PBEsol run on monoclinic SnGeSSe (space group No. 6) finished: electron effective mass m* = 0.32 m_0
revPBE run on cubic Rh3LaB (space group No. 221), ε_[001] = +2.25%, uniaxial finished: cell volume per atom = 16.2 A^3/atom [lab value: unstrained Rh3LaB (Pm-3m): volume = 15.42 Å³/atom (diffraction)]
r2SCAN run on cubic Cs3Sb (space group No. 225), at 0.5 GPa finished: calculated band gap Eg = 1.27 eV [lab value: Cs3Sb (DO3, Fm-3m) at ambient pressure: band gap = 1.6 eV]
PET-OMAD-S (machine-learned potential) run on orthorhombic InSc7N8 (space group No. 65) finished: cell volume per atom = 11.3 A^3/atom
r2SCAN run on tetragonal VHfN2 (space group No. 123), spin polarisation off finished: calculated band gap Eg = 0.00 eV
PBE run on tetragonal GaAuTe2 (space group No. 129), (001) plane strained biaxially by +3% finished: cell volume per atom = 26.0 A^3/atom
PET-OMat-S (machine-learned potential) run on Mg2ZnCdO4 (space group P-4m2), +2% uniaxial strain along [110], other dimensions held finished: total energy per atom referenced to zero strain = 2.340 meV per atom, longitudinal stress in uniaxial tension (+) or compression (−) = 2.759 GPa
PET-OMat-S (machine-learned potential) run on GaAs (space group P63/mmc) (remark: without LO-TO splitting) finished: maximum zone-center phonon frequency (no LO-TO splitting) = 155 cm⁻¹ [lab value: GaAs (F-43m): highest zone-centre phonon = 267.5 cm⁻¹ (zone-centre TO phonon)]
PBEsol run on orthorhombic Hf2LaNaO6 (space group No. 38) finished: electron effective mass m* = 0.82 m_0
PET-MAD-S 1.6 (machine-learned potential) run on ilmenite-type MgGeO3 (space group No. 148) finished: B0 = 181 GPa [lab value: bulk modulus = 187 GPa (ilmenite, powder, isothermal, K' assumed 4, cubic anvil press XRD)]
PBE run on Li2Ni3SbO8 (space group R-3m) finished: magnetization M = 0.21 μB/atom
PBE run on orthorhombic ZrHf5Sc2N2 (space group No. 38), (100) plane strained biaxially by -0.75% finished: cell volume per atom = 18.5 A^3/atom